According to r2SCAN, MnFeN2 in I-42d, tetragonal has a fractional change in magnetic moment per fractional change in volume of 0.99 and a B of 166 GPa. According to r2SCAN, MnRh5Cu2 in I4/mmm, tetragonal has a fractional change in magnetic moment per fractional change in volume of 0.86 and a B of 215 GPa. At the r2SCAN level, EuGa2 in P6/mmm, hexagonal shows a fractional change in magnetic moment per fractional change in volume of 0.03 and a B of 48.6 GPa. At the r2SCAN level, Ti3Cu2Al in P4/mmm, tetragonal shows a fractional change in magnetic moment per fractional change in volume of 0.99 and a B of 127 GPa. According to r2SCAN+rVV10, CuTa2S6 in C2/m, monoclinic has a fractional change in magnetic moment per fractional change in volume of 1.07 and a B of 31.8 GPa. When TaSe2 (phase not stated) is measured, the bulk modulus is 44 GPa. According to r2SCAN+rVV10, 4Hb-tantalum(IV) selenide in P6_3/mmc, hexagonal has a fractional change in magnetic moment per fractional change in volume of 2.27 and a B of 35.6 GPa. At the r2SCAN level, Y5In in Cmmm, orthorhombic shows a fractional change in magnetic moment per fractional change in volume of 1.95 and a B of 44.9 GPa. At the r2SCAN level, NiRhPtZn in I-4m2, tetragonal shows a fractional change in magnetic moment per fractional change in volume of 0.70 and a B of 212 GPa. According to r2SCAN, Zr3Mn8Al in P3m1, trigonal has a fractional change in magnetic moment per fractional change in volume of 1.39 and a B of 77.7 GPa. According to r2SCAN+rVV10, Mn2CrVTe6 in R3, rhombohedral has a fractional change in magnetic moment per fractional change in volume of 0.58 and a B of 58.0 GPa. At the r2SCAN level, SrIrZnGa2 in P4/mmm shows a fractional change in magnetic moment per fractional change in volume of 3.11 and a B of 84.7 GPa. According to r2SCAN, Y3CrB7 in Cmcm, orthorhombic has a fractional change in magnetic moment per fractional change in volume of 1.26 and a B of 165 GPa. At the r2SCAN level, Ti4CoNiAs2 in Pm, monoclinic shows a fractional change in magnetic moment per fractional change in volume of 12.0 and a B of 151 GPa. At the r2SCAN level, Tb2MnGa6 in Fm-3m, cubic (remark: 4f moments left out) shows a fractional change in magnetic moment per fractional change in volume of 1.13 and a B of 83.7 GPa. At the r2SCAN level, CeZnSn in P6_3/mmc, hexagonal shows a fractional change in magnetic moment per fractional change in volume of 0.23 and a B of 60.1 GPa. According to r2SCAN, La2CoIr3Si4 in P-4m2 has a fractional change in magnetic moment per fractional change in volume of 2.42 and a B of 138 GPa. At the r2SCAN level, Sc4CoNi2 in R-3m, rhombohedral shows a fractional change in magnetic moment per fractional change in volume of 3.43 and a B of 88.5 GPa. According to r2SCAN+rVV10, anti-Th3P4-type Nd4Bi3 (remark: 4f moments left out) has a fractional change in magnetic moment per fractional change in volume of 3.86 and a B of 57.2 GPa. According to r2SCAN, VWCo6 in P-6m2 has a fractional change in magnetic moment per fractional change in volume of 2.72 and a B of 256 GPa. According to r2SCAN, Fe2AuAl in I4/mmm, tetragonal has a fractional change in magnetic moment per fractional change in volume of 0.57 and a B of 152 GPa. Experimentally, Sm (R-3m) has a bulk modulus of 37.8 GPa (CRC handbook value). According to r2SCAN, hexagonal close-packed samarium metal (remark: 4f moments left out) has a fractional change in magnetic moment per fractional change in volume of 1.46 and a B of 34.8 GPa. According to r2SCAN, Sc2FeNiC in P4/mmm, tetragonal has a fractional change in magnetic moment per fractional change in volume of 1.73 and a B of 121 GPa. According to r2SCAN, Nb2CoGe in P21/m has a fractional change in magnetic moment per fractional change in volume of 4.61 and a B of 177 GPa. At the r2SCAN+U level, MnV2(PO4)3 in C2/c, monoclinic shows a fractional change in magnetic moment per fractional change in volume of 0.23 and a B of 147 GPa. According to r2SCAN, Mg3MnRh4 in Pmmm has a fractional change in magnetic moment per fractional change in volume of 0.60 and a B of 138 GPa. According to r2SCAN, Ba2Mg3In2 in C2/m has a fractional change in magnetic moment per fractional change in volume of -0.24 and a B of 27.5 GPa. At the r2SCAN level, ordered LaGe0.5Si0.5 in C2/m, monoclinic shows a fractional change in magnetic moment per fractional change in volume of 5.75 and a B of 64.3 GPa. At the r2SCAN level, EuOs2P2 in I4/mmm, tetragonal shows a fractional change in magnetic moment per fractional change in volume of 0.01 and a B of 67.4 GPa. According to r2SCAN, Hf3VMn8 in P3m1, trigonal has a fractional change in magnetic moment per fractional change in volume of 1.42 and a B of 87.8 GPa. According to r2SCAN, Mn2FeGa3 in Cmce has a fractional change in magnetic moment per fractional change in volume of 0.75 and a B of 112 GPa. According to r2SCAN+rVV10, Ag4MnTe4 in I-42m has a fractional change in magnetic moment per fractional change in volume of 0.20 and a B of 44.6 GPa. At the r2SCAN level, Mn2PtAl in I-4m2, tetragonal shows a fractional change in magnetic moment per fractional change in volume of 0.71 and a B of 134 GPa.